* WMnO4 (space group P2/c): PBE+D3 (remark: D3 may have made this false) volume 11.3 Å³/atom; vs observed: volume = 11.58 Å³/atom (diffraction)